BeHg6Te7 (R3), neutral Te vacancy (site 1 of 3), 28-atom cell
functional: DFT-PBEsol
average displacement of first-nearest-neighbor atoms away from the defect site: -0.248 angstrom
maximum displacement of a host atom from its unrelaxed position: 2.176 angstrom

TiCu2Ge (P4/mmm), neutral O interstitial, 32-atom cell, from the pure elements
functional: DFT-PBEsol
energy of formation: -2.89 eV

ordered Ba₃Al₁.₅Ga₀.₅GeSi (No. 1)
functional: DFT (r2SCAN)
near-Fermi-level density of states (DOS, window half-width ≈ 0.4 eV): 0.406 states/eV per atom
alloy formation enthalpy from the C2/c parent compounds Ba₃Al₂GeSi and Ba₃Ga₂GeSi: -1.218 meV per atom

Ti₃Ir₂Zn₃(101̄0) (No. 189), 18.1 Å thick
functional: DFT-PBEsol
γ_surf: 2.41 J/m^2

InGa4AsSb4 (Imm2), (100) surface, 4.3 Å film
functional: HISS+SOC
calculated minimum vertical band gap: 2.004 eV

Rb₂N₃I (No. 127), Se_N (5-fold site), 1 of 12 replaced
functional: DFT (r2SCAN)
net magnetic moment of the simulation cell (spin only): 1 μB
largest atomic spin magnetic moment: 0.229 μB

HfZrS4 (C2/m), sheet, 2 layers
functional: MACE-MPA-0+D3(BJ) (machine-learned potential)
cleaving energy: 0.40 J/m^2

Ca3Ag4Al7 (P-1), neutral Ag vacancy (9-fold site), 28-atom cell
functional: HSE03
near-Fermi-level density of states (DOS, window half-width ≈ 0.4 eV): 0.322 states/eV per atom

MnGaGe (No. 129), Cu_Ge, 1 of 8 replaced
functional: DFT-PBEsol
ΔE_sub: 0.25 eV

CsFeMo₂O₈ (No. 147), Fe_Mo⁰, 36-atom supercell
functional: DFT (r2SCAN)
remark: not the ground state; doubtful: the result may have an error that comes from the set-up or the analysis
average displacement of first-nearest-neighbor atoms away from the defect site: -0.175 angstrom
maximum displacement of a host atom from its unrelaxed position: 0.822 angstrom

ordered Zr₀.₂Ti₀.₈Se₂ (No. 164)
functional: r2SCAN+D3(BJ)
unit-cell edge length a: 3.590 angstrom
lattice parameter c: 30.24 angstrom

SnGe7S2Se4Te2 (I4mm)
functional: DFT-PBEsol
remark: doubtful: the cell and its end members may not have kept one structure
alloy formation enthalpy from the P4mm parent compounds Sn₄SSe₂Te and Ge₄SSe₂Te: -2.380 meV per atom

W₃CrCN₃ (No. 156), Cr_W⁰ (site 2 of 3), 32-atom supercell
functional: DFT (r2SCAN)
average displacement of first-nearest-neighbor atoms away from the defect site: -0.024 angstrom
maximum displacement of a host atom from its unrelaxed position: 0.079 angstrom

AgCuHgGeS₄ (No. 82), As_S, 1 of 16 replaced
functional: DFT (r2SCAN)
ΔE_sub: 1.20 eV

Sr₂SnO₄ (No. 138)
functional: DFT-PBEsol
ΔEf: -2.48 eV per atom

L21 FeCo₂Ga
functional: DFT-PBEsol
near-Fermi-level density of states (DOS, window half-width ≈ 0.4 eV): 0.480 states/eV per atom
spin polarization ratio near the Fermi energy: -8.43 %
largest atomic spin magnetic moment: 2.769 μB

Ta₅Mo₃ (No. 123), V_Mo⁰ (site 1 of 2), 32-atom supercell
functional: DFT (r2SCAN)
average displacement of first-nearest-neighbor atoms away from the defect site: -0.014 angstrom
maximum displacement of a host atom from its unrelaxed position: 0.019 angstrom

Pb₆SSe₃Te₂ (No. 12), Pbᵢ⁰, 36-atom supercell, referenced to the pure elements
functional: optB86b-vdW
remark: doubtful: it includes the strain energy of another functional's geometry
energy of formation: 2.26 eV

Mg₄La₅Al(110) (No. 123), 5.5 Å thick
functional: r2SCAN+SOC
work function φ: 2.95 eV

SrCaAg (No. 12)
functional: HISS
calculated VBM–CBM gap: 0.00 eV

TiMnPtAl (No. 216), Co_Pt, 1 of 8 replaced
functional: hybrid DFT (HSE06)
calculated largest eigenvalue gap in the neighborhood of the Fermi level: 0.371 eV
calculated gap between the highest occupied and lowest unoccupied levels: 0.371 eV
net magnetic moment of the simulation cell (spin only): 5 μB
largest atomic spin magnetic moment: 4.303 μB

NbS₃-I
functional: HSE06+D3(BJ)
calculated largest eigenvalue gap in the neighborhood of the Fermi level: 0.987 eV
calculated gap between the highest occupied and lowest unoccupied levels: 0.987 eV
measured: band gap 1.0 eV (photoconduction edge)

Ru2PtAg (R3m), (11-20) surface, 6.8 Å film
functional: BEEF-vdW
remark: doubtful: it includes the strain energy of another functional's geometry
γ_surf: 2.01 J/m^2

Hf3VCN3 (Amm2), neutral V-on-Hf antisite (next to 1 C and 5 N), 32-atom cell, from the pure elements
functional: DFT-PBEsol
energy of formation: 1.62 eV

ordered Hf₀.₅Zr₀.₅As₀.₅P₀.₅(112̄0) (No. 164), 3.7 Å thick
functional: DFT (r2SCAN)
work function φ: 4.67 eV

Mn₃Al₂Si₃ (No. 2), P_Si (next to 1 Al and 6 Mn), 1 of 12 replaced
functional: r2SCAN+rVV10
remark: doubtful: the cells may be in different spin or electronic states, so their differences needn't come from the stated change
near-Fermi-level density of states (DOS, window half-width ≈ 0.4 eV): 0.346 states/eV per atom
spin polarization ratio near the Fermi energy: -60.63 %
largest atomic spin magnetic moment: 2.314 μB

Mg2HgZnS4 (P3m1), Cd substituting for Hg, 1 in 4
functional: DFT (r2SCAN)
unit-cell edge length a: 3.993 angstrom
lattice parameter c: 13.11 angstrom
⟨dNN⟩ (dopant site, 4-fold coordination): 2.515 angstrom
ΔV/V (per-atom volumes): -0.148 %

PtZn₃ (No. 59)
functional: MACE-MPA-0 (machine-learned potential)
V/N: 14.4 Å³ per atom

FeCoPt₆ (No. 225)
functional: rVV10
near-Fermi-level density of states (DOS, window half-width ≈ 0.4 eV): 1.196 states/eV per atom
spin polarization ratio near the Fermi energy: -39.21 %
largest atomic spin magnetic moment: 3.109 μB

VWCr2 (Fm-3m)
functional: MACE-MPA-0 (machine-learned potential)
Voigt–Reuss–Hill shear modulus: 101.4 GPa
Young's modulus (Voigt–Reuss–Hill average): 275.2 GPa
elastic stiffness constant C11: 539.8 GPa
elastic stiffness constant C12: 210.9 GPa
elastic stiffness constant C44: 72.58 GPa
Poisson's ratio from the Hill-averaged bulk and shear moduli: 0.357

ZrAu(110) (No. 123), 10.7 Å thick
functional: DFT-PBEsol
γ_surf: 1.59 J/m^2

Ti₂Ta (No. 11), Ag_Ti (site 1 of 8), 1 of 32 replaced
functional: DFT (r2SCAN)
near-Fermi-level density of states (DOS, window half-width ≈ 0.4 eV): 1.357 states/eV per atom